First-principles data

ordered In₀.₅Ga₀.₅Sb₂ in Cmc2₁, #36
functional: r2SCAN+rVV10
volumetric mass density: 5.61 g cm⁻³
energy relative to competing phases: 83 meV atom⁻¹
atomisation energy per atom: 2.86 eV per atom

PdGeSb₂S₆ in C2/m, #12
functional: r2SCAN+rVV10
cell volume per atom: 24 Å^3/atom

pyrochlore Lu₂V₂O₇
functional: r2SCAN+U
net spin moment: 0.2 Bohr magnetons per atom
experiment: net moment = 0.176 μB/atom (at 5 K, by magnetisation measurements, on a polycrystal)

Mn₃Fe in P4/mmm, #123, (101) surface
functional: r2SCAN
γ_surf: 2.1 J m-2

CuMg₄O₅ in I4/m, #87
functional: r2SCAN+U
volumetric mass density: 4.29 g cm⁻³
energy relative to competing phases: 40 meV atom⁻¹

Ru₃GaGe₂ in P4/mmm, #123
functional: r2SCAN
modulus of rigidity: 80 GPa
E: 215 GPa

IrZn₂Sb in P2₁, #4
functional: r2SCAN+rVV10
heat of formation: -0.2 eV per atom

Cu₃Al₂₀Sb₂₁ in P3, #143
functional: HSEsol
cell volume per atom: 28 Å^3/atom